DFT results

| Formula | Space group | System | Theory | Remark | Result | experiment |
|---|---|---|---|---|---|---|
| Li2UO4 | #65 | - | GAM | - | bulk elastic modulus 42 GPa | - |
| RuO4 | #15 | at 3 GPa | GW (G₀W₀@r2SCAN) | - | calculated bandgap 4.9 eV | - |
| calcite-type GaBO3 | - | lattice fixed to that of IrBO3 | DFT-HSE06 | - | calculated E_g^dir 5.357 eV; median optical transition energy 12.90 eV | - |
| CsAsO2 | P3121 | - | DFT-PBEsol | doubtful: the cell is unstable against strain in DFT | single-crystal elastic constant C11 -138.0 GPa; single-crystal elastic constant C12 185.8 GPa; single-crystal elastic constant C13 4.40 GPa; single-crystal elastic constant C33 49.03 GPa; single-crystal elastic constant C44 4.09 GPa | - |
| Ru2As2TeSe | #2 | - | DFT-HSE06 | - | calculated bandgap 1.6 eV | - |
| SnHg2ZnTe4 | #160 | - | DFT (LDA) | - | m_h* (harmonic average over directions) 0.385 m_0 | - |
| Nb4Fe5Ge | #123 | - | DFT-r2SCAN | - | optical reflectivity at a wavelength of 589 nm 54.21 %; real part of the complex refractive index at 589 nm 3.428; 589 nm extinction coefficient 3.215; real part of the complex refractive index at 193 nm 1.167; 193 nm extinction coefficient 2.627 | - |
| RbGaAsH | #186 | - | DFT-HSE06 | - | atomic volume 23 Å^3/atom | - |
| A15 V3Pt | - | -1% biaxial strain parallel to (001) | DFT-PBEsol | - | atomic volume 13 Å^3/atom | unstrained V3Pt (Pm-3n): volume = 13.89 Å³/atom (diffraction) |
| D03 Fe3Al | - | under uniaxial strain of -0.75% in the [110] direction | DFT-PBEsol | - | calculated density 7.137 g cm⁻³; avg. NN distance r_NN 2.445 Å; smallest first-neighbour distance of aluminum 2.446 Å; longest Al bond length in the first coordination shell 2.453 Å; mean lateral strain ε_lat 0.250 % | Fe3Al (DO3, Fm-3m): density = 6.72 g/cm³ (listed for Cr-containing Fe3Al (about 5% Cr, minor Mo, Nb, Zr, B)) |
| C2Si3 | Imma | at 1.5 GPa | PET-MAD-S 1.6 (machine-learned potential) | - | atomic volume 12 Å^3/atom | - |
| Fe6ZnGe | #123 | - | PET-OMat-S (machine-learned potential) | - | single-crystal elastic constant C44 105.7 GPa; ν_VRH 0.322 | - |